DFT results

Compound, Symmetry, Case, Theory, Result, measured
Ba2Sc2O5, C2/m, -, LDA, electron band mass 0.96 m_0, -
Fe5Sn, #164, "-4.5% equibiaxial strain in (0001), other strain components zero", v2-sregTM, "near-Fermi-level density of states (DOS, window half-width ≈ 0.2 eV) 0.710 states/eV per atom; spin polarization around the Fermi energy -23.09 %; maximum site-projected spin moment 2.356 Bohr magnetons", -
NbRuCoGa, #216, -, PET-OMat-S (machine-learned potential), formation energy per atom -0.31 eV per atom, -
Fe3Pt, #123, -, AM05, average volume per atom 12.3 A^3/atom, Fe3Pt (Pm-3m): volume = 12.97 Å³/atom (diffraction)